Simulation summary

1. SnGeS$_2$ (Cm, #8): rSCAN (remark: doubtful: it relaxed to a cell whose proportions differ from the given one's by over 8%) electron effective mass 0.25 m_e
2. ZnCdSSe (P3m1, #156): PET-OMat-S (machine-learned potential) volume 25 Å³/atom
3. Nb$_2$Ta$_2$HfN$_5$ (I4/mmm, #139): PET-OMAD-S (machine-learned potential) volume 11 Å³/atom
4. Li$_3$As (P6$_3$/mmc, #194), at the lattice parameters of Li$_3$Sb: DFT (PBE) lowest optical phonon at the zone centre (negative if imaginary) 65.12 cm⁻¹
5. HfSiO$_4$ (Imm2, #44): DFT (r2SCAN) (remark: doubtful) hole mass (harmonic mean over directions) 2.478 m_e
6. Ti2N2O (Cmc21): SevenNet-0+D3(BJ) (machine-learned potential) lowest optical phonon at the zone centre (negative if imaginary) 127.2 cm⁻¹
7. Mo$_2$SSe$_2$Te (P3m1, #156), 4% unlike-species pairs, P3m1 ordering: PBE+D3(BJ) (remark: doubtful: the gap is so narrow that the bands may be crossed or inverted) calculated band gap 0.1 eV
8. GeS, 2D form, at the lattice parameters of GeSe: DFT (PBE) mean distance to the nearest neighbour 2.388 Å, height between the outermost atoms 2.458 Å, mean distance from the S site to its 3 nearest neighbours 2.505 Å
9. Hf2ZrO6 (P-3m1): PBE0@PBE calculated smallest direct gap 6.353 eV
10. NiIrTi$_2$Si$_2$ (Pmn2$_1$, #31), biaxially strained by +3% in the (100) plane, cell otherwise fixed: DFT (PBEsol) density of states within about 0.4 eV of the Fermi level 0.682 states/eV per atom, energy relative to the unstrained cell 32.41 meV/atom, mean in-plane stress, positive in tension 12.11 GPa
11. MoW$_4$N$_5$ (P$\bar{6}$m2, #187), +0.5% uniaxial strain parallel to [0001]: DFT (r2SCAN) lattice constant a 2.854 Å, lattice constant c 14.54 Å, density 14.60 g/cm³, mean distance to the nearest neighbour 2.183 Å, shortest distance from W to its first shell of neighbours 2.151 Å, longest distance from W to its first shell of neighbours 2.206 Å
12. GaIn$_2$N$_3$ (I4/mmm, #139), at the lattice parameters of Sc$_2$GaN$_3$: DFT (PBEsol) elastic constant C13 182.6 GPa, elastic constant C33 452.5 GPa, elastic constant C44 148.8 GPa, Poisson's ratio (Hill average) 0.277, longitudinal speed of sound in a polycrystal 7.241 km/s, transverse speed of sound in a polycrystal 4.024 km/s
13. cubic perovskite SnSrO$_3$: DFT (PBEsol) volume 13 Å³/atom [measured: SnSrO3 (Pnma): volume 13.13 Å³/atom (diffraction)]
14. Ti$_3$NbSi$_4$ (Pmmm, #47), ε$_{biax}$ = -1.5% in the (100) plane: DFT-LDA volume 14 Å³/atom
15. HfSnSe4 (P2/m): PBE+D3(BJ) density 6.744 g/cm³, mean distance to the nearest neighbour 2.687 Å, lattice constant a 6.025 Å, lattice constant b 3.759 Å, lattice constant c 6.668 Å, β of the conventional cell 91.65 °
16. SiGe (C2/m, #12), ε$_{biax}$ = -0.75% in the (100) plane: PET-OMat-S (machine-learned potential) energy relative to the unstrained cell 1.252 meV/atom, mean in-plane stress, positive in tension -1.244 GPa
17. FeCuK$_2$F$_6$ (P4/mmm, #123): MS2 magnetic moment 0.2 μB/atom
18. M'-YTaO4 (P2/c), +1% uniaxial strain along [010]: DFT (PBE) (remark: doubtful: the k-points may have missed a band edge, or a crossing of bands) electron effective mass 1.91 m_e
19. Ga$_2$S$_2$Te (I4$_1$md, #109), ε$_{biax}$ = +3.6% in the (001) plane: r2SCAN+D3(BJ) energy relative to the unstrained cell 13.58 meV/atom, mean in-plane stress, positive in tension 2.390 GPa
20. Ti$_2$ZrHfSi$_4$ (Pm, #6): DFT (PBEsol) formation energy -0.9 eV/atom
21. SnPb$_3$S$_4$ (P4/mmm, #123), ε$_{biax}$ = +2.4% in the (110) plane: LAK volume 29 Å³/atom
22. PdCaF$_6$ (R$\bar{3}$, #148), ε$_{biax}$ = -1% in the (0001) plane: MACE-MPA-0 (machine-learned potential) energy relative to the unstrained cell 0.310 meV/atom, mean in-plane stress, positive in tension -0.308 GPa
23. Cd$_3$SeTe$_2$ (I$\bar{4}$m2, #119), ε$_{biax}$ = -0.8% in the (001) plane: MACE-MPA-0 (machine-learned potential) volume 34 Å³/atom
24. Al$_2$Ga$_2$InP$_5$ (R3m, #160): PET-OMat-S (machine-learned potential) bulk modulus 74 GPa